Simulation summary

Task: estimate the LDA result for orthorhombic SnSi₂O₆ [C222, #21] (remark: doubtful).
Answer: hole conductivity effective mass (directional harmonic mean) 1.929 m_e

Task: estimate the r2SCAN result for ScGa2AlS6 [R3].
Answer: hole conductivity effective mass (directional harmonic mean) 1.011 m_e

Q: What does PBE give for monoclinic La₄O₄SSe [P2/m, #10] ((001) in-plane biaxial strain of +2.4%)?
A: The hole conductivity effective mass (directional harmonic mean) is 1.115 m_e, the E_strained − E_unstrained is 11.36 meV per atom and the average in-plane stress (tensile positive) is 3.606 GPa.

Q: What does LAK give for rhombohedral AlB₃N₄ [R3m, #160] (at 3 GPa)?
A: The hole conductivity effective mass (directional harmonic mean) is 0.876 m_e.

Task: estimate the PBE+rVV10L result for InGa5P6 [Cm].
Answer: hole conductivity effective mass (directional harmonic mean) 0.190 m_e

Task: estimate the PBEsol result for monoclinic LaLuO₃ [C2/m, #12].
Answer: hole conductivity effective mass (directional harmonic mean) 2.132 m_e

Q: What does PBEsol give for trigonal GaScO₃ [P3m1, #156]?
A: The hole conductivity effective mass (directional harmonic mean) is 1.061 m_e.

Q: What does revPBE give for tetragonal PbSrSn₂O₆ [I4̄2m, #121]?
A: The hole conductivity effective mass (directional harmonic mean) is 1.570 m_e.

Task: estimate the r2SCAN result for monoclinic ordered Mg₀.₅Zn₀.₅Al₂O₄ [Cm, #8].
Answer: hole conductivity effective mass (directional harmonic mean) 3.441 m_e

Q: What does GLLB-SC give for rhombohedral ordered Ga₀.₅Al₀.₅P [R3m, #160] (-3% strain applied along the [11̄00] axis)?
A: The hole conductivity effective mass (directional harmonic mean) is 0.303 m_e.

Q: What does PBEsol give for monoclinic ordered Ge₀.₅Si₀.₅O₂ [Cm, #8] ((100) in-plane biaxial strain of -3%) (remark: doubtful)?
A: The hole conductivity effective mass (directional harmonic mean) is 4.180 m_e.

Q: What does GLLB-SC give for rhombohedral Li₈HfO₆ [R3̄, #148] (+3% strain applied along the [0001] axis)?
A: The hole conductivity effective mass (directional harmonic mean) is 1.997 m_e.

Task: estimate the PBE+D3(BJ) result for monoclinic PtTa₂P₃F₃ [Cm, #8] (remark: doubtful).
Answer: hole conductivity effective mass (directional harmonic mean) 0.718 m_e

Task: estimate the PBEsol result for orthorhombic BaAl₂HfO₆ [Imm2, #44].
Answer: hole conductivity effective mass (directional harmonic mean) 1.103 m_e

Task: estimate the RPBE result for monoclinic TiSi₂O₆ [C2, #5] (in the Si₂GeO₆ lattice) (remark: doubtful).
Answer: hole conductivity effective mass (directional harmonic mean) 2.232 m_e

Q: What does PBE give for tetragonal ordered PbZr₀.₅Ti₀.₅O₃ [P4/mmm, #123] (remark: doubtful)?
A: The hole conductivity effective mass (directional harmonic mean) is 0.464 m_e.

Q: What does PBE give for rhombohedral NaLaO₂ [R3̄m, #166] (remark: doubtful)?
A: The hole conductivity effective mass (directional harmonic mean) is 1.210 m_e.

Q: What does PBE give for In2Te5 [I4/m]?
A: The hole conductivity effective mass (directional harmonic mean) is 0.533 m_e, the G_VRH is 10.64 GPa, the isotropic Young's modulus in the Voigt–Reuss–Hill (VRH) scheme is 24.49 GPa, the elastic stiffness coefficient c11 is 26.89 GPa and the elastic stiffness coefficient c12 is -3.51 GPa.

Task: estimate the PBEsol result for AlBN2 [R3m] (+1% biaxial strain in the (0001) plane) (remark: doubtful).
Answer: hole conductivity effective mass (directional harmonic mean) 0.677 m_e

Q: What does PBEsol give for tetragonal ordered NaTa₀.₅Nb₀.₅O₃ [P4/mmm, #123] (-3% strain applied along the [100] axis) (remark: doubtful)?
A: The hole conductivity effective mass (directional harmonic mean) is 1.579 m_e.

Q: What does LDA give for trigonal Pb₂MgSe₂Te [P3̄m1, #164]?
A: The hole conductivity effective mass (directional harmonic mean) is 0.216 m_e.

Task: estimate the revPBE result for monoclinic Hf₂SnPtS₈ [P2/m, #10] (-2.4% strain applied along the [100] axis).
Answer: hole conductivity effective mass (directional harmonic mean) 0.676 m_e

Task: estimate the PBE result for tetragonal Cs₂Cu₂TiSe₄ [P4₂/mcm, #132] (at 1 GPa) (remark: doubtful).
Answer: hole conductivity effective mass (directional harmonic mean) 1.417 m_e

Q: What does r2SCAN give for trigonal MgCd₄ZnS₆ [P3m1, #156]?
A: The hole conductivity effective mass (directional harmonic mean) is 0.530 m_e.

Task: estimate the PBE result for monoclinic Na₂CoSnO₄ [C2/m, #12] (remark: doubtful).
Answer: hole conductivity effective mass (directional harmonic mean) 5.333 m_e

Task: estimate the LDA result for monoclinic ordered Sn₀.₂₅Ge₀.₂₅Si₀.₅O₂ [P2/m, #10] ((001) in-plane biaxial strain of -0.75%).
Answer: hole conductivity effective mass (directional harmonic mean) 1.360 m_e

Task: estimate the PBEsol result for hexagonal InAlCO [P6₃mc, #186] (remark: doubtful: the gap is so narrow that the bands may be inverted).
Answer: hole conductivity effective mass (directional harmonic mean) 0.484 m_e

Q: What does LDA give for monoclinic AlBP₂ [Pm, #6] (+1% strain applied along the [001] axis)?
A: The hole conductivity effective mass (directional harmonic mean) is 0.357 m_e.

Q: What does r2SCAN give for orthorhombic Na₂CdSiO₄ [C222₁, #20] (remark: doubtful)?
A: The hole conductivity effective mass (directional harmonic mean) is 3.217 m_e.

Task: estimate the PBE+D3(BJ) result for 3R-MoS2 [R3m].
Answer: hole conductivity effective mass (directional harmonic mean) 0.686 m_e
When MoS2 (2H, P63/mmc) is measured, the hole mass is 0.8 m_e (in the basal plane, 20 K, ARPES).

Q: What does LDA give for trigonal Ge₂BiInS₅ [P3m1, #156]?
A: The hole conductivity effective mass (directional harmonic mean) is 1.287 m_e.

Q: What does r2SCAN+D3(BJ) give for trigonal CdZn₅OTe₅ [P3m1, #156] (remark: doubtful: the gap is so narrow that the bands may be inverted)?
A: The hole conductivity effective mass (directional harmonic mean) is 0.276 m_e.